Calculations on Sr2Ga3Si4 (space group P21/m) with r2SCAN yield a density of 4.03 g/cm³, an E_compound − E_competing phases of 58 meV/atom, an energy of cohesion of 3.77 eV/atom and a D(EF) of 0.19 per eV per atom.
With r2SCAN, we obtain for AuAlSi2 (space group C2/m) an E_form of -0.17 eV/atom.
Calculations on SrMo2O5 (space group R3m) with r2SCAN yield a site magnetic moment (max.) of 1.00 μB, a saturation magnetization of 0.00 T and a spin polarization ratio at the Fermi energy (absolute value) of 0.00 %.
With r2SCAN, we obtain for AgBI4 (space group I-4) a shear elastic modulus of 5.6 GPa and an E-modulus of 14.4 GPa.
With r2SCAN, we obtain for RbN (space group C2/m) a volume of 37.3 Å³/atom.
With r2SCAN, we obtain for CaCuN (space group P42/mmc) an E_form of -0.66 eV/atom.
Calculations on Ba2CuTe3 (space group P-1) with r2SCAN yield a magnetization M of 0.00 μB/atom.
With r2SCAN+U, we obtain for SrCaCrTiO6 (space group Pc) an E_form of -3.03 eV/atom.
Calculations on Bi2CrSbS6 (space group P21/m) with r2SCAN (remark: the magnetic order is undecided) yield a magnetization M of 0.30 μB/atom.
With r2SCAN+U, we obtain for MnZrO3 (space group Pnma) an incompressibility of 174 GPa.
Calculations on Cd3IrO6 (space group R-3) with r2SCAN yield a calculated band gap Eg of 0.62 eV.
Calculations on Ac2NiHfSbAsF4 (space group P3m1) with HSE06 yield a calculated band gap Eg of 0.58 eV.
With r2SCAN, we obtain for Mn2AlGe (space group I4/mmm) a shear elastic modulus of 70 GPa and an E-modulus of 171 GPa.
With r2SCAN+rVV10, we obtain for Ag2SeO3 (space group P21/c) a volume of 14.1 Å³/atom. As measured, Ag2SeO3 (P21/c) has a volume of 14.53 Å³/atom (diffraction).
Calculations on Mn2WO6 (space group Cm) with r2SCAN+U yield an energy lowering from the trial's own spin structure to the most stable one found, whether collinear or non-collinear of 0.0 meV per magnetic atom, an energy lowering due to spin noncollinearity with the structure frozen of 0.0 meV per magnetic atom, an E(lowest collinear) − E(noncollinear) of 0.0 meV per magnetic atom, an E(lowest coplanar or collinear) − E(noncoplanar) of 0.0 meV per magnetic atom, a stabilization energy of the lowest collinear or noncollinear state relative to the ferromagnet of 0.0 meV per magnetic atom and a magnetization allowing for noncollinear spins of 0.76 T.
Calculations on ZrAs2O5 (space group C2/c) with PET-MAD, harmonic, on a structure that the potential relaxed and DFT didn't yield a lowest zone-center optical phonon frequency (MLIP, imaginary shown as negative) of -38 1/cm, a ML-potential frequency of the top Gamma-point phonon excluding the LO shift of 794 1/cm, a phonon ω_min over cell-doubling q (ML potential, < 0 if imaginary) of -16 1/cm, a frequency of the most unstable phonon mode with a machine-learned interatomic potential (negative, or 0 if all modes are stable) of -38 1/cm and a highest phonon frequency from a machine-learned interatomic potential of 890 1/cm.
Calculations on ZrWO5 (space group Cc) with r2SCAN+rVV10 yield a density of 6.91 g/cm³, an E_compound − E_competing phases of 86 meV/atom and an energy of cohesion of 6.97 eV/atom.
With r2SCAN, we obtain for CoIr7 (space group Fm-3m) a volume of 13.9 Å³/atom.
With r2SCAN, we obtain for NaCl-type ThC a density of 10.51 g/cm³, an E_compound − E_competing phases of -2 meV/atom, an energy of cohesion of 7.19 eV/atom and a D(EF) of 0.40 per eV per atom. In the lab, it shows a density of 10.67 g/cm³ (NaCl type, x-ray) and a cohesive energy of 7.35 eV per atom (cubic, atomization energy from thermochemical data at 298 K).
With the learned potential PET-MAD, at its own relaxed structure and not DFT's, we obtain for RuSi2 (space group P21/m) a mean atomic volume of the MLFF-optimized structure of 14.62 Å³/atom, a formation energy ΔEf with structures relaxed and evaluated by a machine-learned interatomic potential of -0.398 eV/atom and a formation energy with respect to competing phases, with relaxations and energies from the same ML interatomic potential of 153 meV/atom. In experiments on RuSi2 (phase not stated), the formation enthalpy is -16 kcal/mol, or -0.231 eV/atom (298 K).
With r2SCAN+rVV10, we obtain for galena (PbS) a calculated band gap volume deformation potential of 3.86 eV, a dE_g/dP of -63.7 meV per GPa and a calculated dE_g^dir/d ln V of 3.86 eV.
With r2SCAN+U, we obtain for CoO2 (space group I-42d) a site magnetic moment (max.) of 2.80 μB, a saturation magnetization of 0.00 T and an energy gain of the FM state over the most stable alternative spin configuration of -657 meV per magnetic atom.
Calculations on Li3Fe2O5 (space group P-1) with r2SCAN+U yield a volume of 8.6 Å³/atom.
Calculations on Ni2Sc2Te5 (space group R-3m) with r2SCAN+rVV10 yield a density of 6.88 g/cm³, an E_compound − E_competing phases of 191 meV/atom, an energy of cohesion of 4.12 eV/atom and a D(EF) of 0.49 per eV per atom.